Computed values

A free-standing 2D crystal of AlBSb2 was studied in HSE06@PBE, where its calculated smallest direct gap equals 1.542 eV.
A free-standing 2D crystal of Bi4SSe3Te2 was studied in PBE0@PBE, where its calculated smallest direct gap equals 2.186 eV.
In the lab, Se (P3221) shows a smallest direct gap of 1.95 eV (at an unstated temperature). t-selenium was studied in HSE06@PBE, where its calculated smallest direct gap equals 1.083 eV.
ordered CdS0.5Se0.5 [P3m1] (-4.5% biaxial strain parallel to (0001)) was studied in GW (G₀W₀@PBE), where its calculated smallest direct gap equals 1.289 eV.
Within PBE, kesterite copper zinc tin sulfide (+1.5% shear deformation between [001] and [110]) is found to have a calculated smallest direct gap of 0.201 eV.
Within r2SCANh, thallium tantalum selenide (Tl3TaSe4) [I-43m] is found to have a calculated smallest direct gap of 2.848 eV.
Measurements on unstrained ZnS (2H, P63mc) find a band gap of 3.91 eV (2 K, gap at Gamma). Within HSE06@PBE, wurtzite zinc(II) sulfide [P6_3mc] ((11-20) biaxial strain, ε_∥ = -3.6%, ε_⊥ = 0) is found to have a calculated smallest direct gap of 3.570 eV.
ordered Mg0.5Cd0.5Se [R3m] (at the lattice parameters of MgZnSe2) was studied in LDA, where its calculated smallest direct gap equals 1.705 eV.
Within HSE06@PBE, Al6Cd4O12S [I-43m] (uniaxially strained by -3% along [111]) is found to have a calculated smallest direct gap of 4.260 eV.
As measured, MgSiN2 (Pna21) has a smallest direct gap of 6.35 eV (film, optical transmittance). magnesium silicon nitride (MgSiN2) [R3m] was studied in LDA, where its calculated smallest direct gap equals 1.824 eV.
Within HSE06@PBE, H2CdO2 [P-3m1] (-2.4% biaxial strain in the (0001) plane, other dimensions held) is found to have a calculated smallest direct gap of 3.764 eV.
Experimentally, unstrained Si3N4 (c (cubic), Fd-3m) has a band gap of 4.8 eV. β-Si3N4 [P63/m] (+1.2% biaxial strain in the (0001) plane) was studied in PBE, where its calculated smallest direct gap equals 4.548 eV.
ordered Ge0.5Si0.5O2 [I-4] (+2.25% biaxial strain parallel to (001)) was studied in GW (G₀W₀@PBE), where its calculated smallest direct gap equals 7.517 eV.
Within r2SCAN, W4S7Se [Pm] (-0.5% uniaxial strain along [010]) is found to have a calculated smallest direct gap of 1.495 eV.
Within HSE06@PBE, B8N7Sb [Fmm2] is found to have a calculated smallest direct gap of 2.188 eV.
As measured, unstrained WS2 (P63/mmc) has a smallest direct gap of 1.97 eV (spectroscopic ellipsometry). tungsten disulphide (WS2) [P6_3/mmc] ([11-20] axis strained by +3%, remaining dimensions unchanged) was studied in PBE, where its calculated smallest direct gap equals 1.653 eV.
When MgCl2 (R-3m) is measured, the band gap is 9.2 eV. Within GW (G₀W₀@PBE), magnesium dichloride (MgCl2) [P4_2/mnm] is found to have a calculated smallest direct gap of 7.197 eV.
Ga3Al2P2Sb3 [Cm] was studied in PBE0@PBE, where its calculated smallest direct gap equals 1.670 eV.
LiSbO2 [R-3m] was studied in PBE0@PBE, where its calculated smallest direct gap equals 2.787 eV.
Within B3LYP, Al3AsGa2P4 [R3m] is found to have a calculated smallest direct gap of 2.856 eV.
Within LDA, a free-standing 2D crystal of MoSSe is found to have a calculated smallest direct gap of 1.508 eV.
In experiments on BN (hexagonal (layered), P63/mmc), the smallest direct gap is 6.42 eV (film, 300 K, photocurrent excitation spectroscopy). Within LDA, BN [P-6m2] is found to have a calculated smallest direct gap of 4.324 eV.
Within LDA, ordered Sc0.8In0.2N [R-3m] is found to have a calculated smallest direct gap of 1.276 eV.
Experiment gives SrTiO3 (Pm-3m) at ambient pressure a smallest direct gap of 3.74 eV (photoelectrolysis quantum efficiency). cubic perovskite strontium titanium oxide (under 3 GPa pressure) was studied in GW (G₀W₀@PBE), where its calculated smallest direct gap equals 3.711 eV.
ordered In0.375Al0.625P [P3m1] was studied in HSE06@PBE, where its calculated smallest direct gap equals 2.108 eV.
Experimentally, Ta2O5 (Amm2) has a band gap of 4.0 eV (powder, diffuse reflectance). Ta2O5 [Cmmm] was studied in HSE06@PBE, where its calculated smallest direct gap equals 4.558 eV.
Experiment gives GaP0.5As0.5 (alloy, F-43m) a smallest direct gap of 2.04 eV (polycrystal, 1e+17 carriers per cm³, 300 K, electroreflectance). ordered GaP0.5As0.5 [P3m1] was studied in PBEsol, where its calculated smallest direct gap equals 0.822 eV.
Within PBE0@PBE, AlGa3In2P6 [Cm] (uniaxially strained by -3% along [010]) is found to have a calculated smallest direct gap of 2.671 eV.
Within LDA (VWN), ordered LaCl1.5I1.5 [Amm2] (uniaxially strained by +1.5% along [100]) is found to have a calculated smallest direct gap of 1.809 eV.
Measurements on CdF2 (Fm-3m) find a smallest direct gap of 8.4 eV. Within HSE06, CdF2 [P42/mnm] is found to have a calculated smallest direct gap of 4.942 eV.
CaAl2HfO6 [Imm2] was studied in HSE06@PBE, where its calculated smallest direct gap equals 6.013 eV.
BaPbSn2O6 [P4/mmm] was studied in LDA+U, where its calculated smallest direct gap equals 1.887 eV.